Simulation summary

Ag₃PbSe₄ [I-42m, No. 121] by r2SCAN+rVV10 → bulk modulus B_0 54 GPa
ordered Ga₀.₇₅Al₀.₂₅Se [P6₃mc, No. 186] by r2SCAN+D4 → modulus of rigidity (G) 19 GPa, tensile modulus 46 GPa
Y2Rh2In [P4/mbm], (211) surface by r2SCAN → γ_surf 1.17 J m-2
SrCaTi2O6 [Amm2] by HSE06 → theoretical band-gap energy 3.61 eV
bismuth antimonate (BiSbO₄) [Pnna, No. 52], ion: Cu, by: interstitial, directions: 1 by HSE06 (on a learned potential's structures, which DFT didn't relax again where its forces were small, with any size correction from that potential's own relaxations, and in HSE06's lattice) (remark: here with no correction for the supercell's size) → HSE06 migration barrier of interstitial Cu along the lowest-energy path 0.605 eV
yttrium pentaphosphide (YP₅) [P2₁/m, No. 11] by an optimally tuned hybrid (PBE-based) → optimally tuned short-range exact-exchange fraction 18.0 %, mean-square spread of the Wannier orbital chosen for optimal tuning 2.34 Å²
(111)-oriented TlGa₃₁O₄₈ surface [P1, No. 1] by r2SCAN → γ_surf 1.36 J m-2
SrLaCuS₃ [Pnma, No. 62] by DD-RSH-CAM with spin-orbit coupling → theoretical band-gap energy 2.38 eV [lab value: SrLaCuS3 (alloy, Pnma): band gap 1.86 eV (diffuse reflectance)]